PBEsol run on BiAl₃O₆ (No. 146) finished: computed minimum direct band gap = 2.720 eV
PBE run on CaCu₃Zn₂ (No. 65), (010) biaxial strain, ε = -3% finished: density of states within about 0.2 eV of the Fermi energy = 0.446 states/eV per atom, energy difference ΔE with respect to the unstrained lattice = 14.87 meV atom⁻¹
CHGNet 0.3.0 (machine-learned potential) run on AgSn (No. 123) finished: average volume per atom = 22.5 Å³ per atom
PET-OMat-S (machine-learned potential) run on PbGe (F-43m) finished: average volume per atom = 33.5 Å³ per atom
MACE-MPA-0 (machine-learned potential) run on GeZrO₄ (No. 7) (remark: without LO-TO splitting) finished: highest optical phonon frequency at Γ = 722 cm^-1 [observed: GeZrO4 (I41/a): highest zone-centre phonon 802 cm⁻¹ (powder, Raman spectroscopy)]
r2SCAN run on Cd4ZnSe5 (I-4m2), +1.6% uniaxial strain along [001] finished: average lateral strain = -0.662 %
GW (G₀W₀@PBE) run on ordered Zr₀.₅Ti₀.₅O₂ (No. 119), constrained to the HfZrO₄ lattice finished: computed minimum direct band gap = 3.801 eV [observed: unstrained Zr0.5Ti0.5O2 (alloy, Pbcn): band gap 3.65 eV (diffuse reflectance at room temperature)]
PBE run on MgCu₂HfTe₄ (No. 82) (remark: doubtful) finished: mh* (harmonic average over directions) = 0.718 m_e
rev-vdW-DF2 run on wurtzite InN (P63mc) finished: average volume per atom = 16.2 Å³ per atom [observed: volume 15.39 Å³/atom (diffraction)]
PBEsol run on BiNbO4 (P-1) finished: computed band gap Eg = 2.52 eV [observed: band gap 3.36 eV (powder, diffuse reflectance)]
PW91 run on NiPt₂ (No. 225) finished: net spin moment = 0.47 Bohr magnetons per atom
r2SCAN run on In₂Ga₃PAs₄ (No. 160) finished: average volume per atom = 24.5 Å³ per atom